Compound & Symmetry & Case & Theory & Result & lab value \\
\hline
AlTi$_{2}$C MAX phase & - & at 5 GPa & SevenNet-0 (machine-learned potential) & atomic volume 13.5 Å3/atom & - \\
rock-salt muriate of potash & Fm-3m & - & GW (G0W0@PBEsol) & theoretical band gap E$_{g}$ 8.11 eV & optical gap = 7.8 eV (lowest absorption peak) \\
fluorite-type Ga$_{2}$Au & - & at 2.5 GPa & DFT (PBEsol) & lattice parameter a 6.032 Å; calculated density 10.18 g/cc; average nearest-neighbor distance 2.612 Å; shortest Au–neighbor distance in the first coordination shell 2.612 Å; distance from gold to the furthest atom in its first coordination sphere 2.612 Å; volume change -2.596 % & Ga2Au (fluorite, Fm-3m) at ambient pressure: a = 6.063 Å \\
stishovite (silicon dioxide) & P4$_{2}$/mnm & +2% uniaxial strain along [110] & HSE06@PBE & theoretical band gap E$_{g}$ 7.34 eV & unstrained SiO2 (P42/mnm): optical gap = 8.75 eV (single crystal, 290 K, optical absorption threshold) \\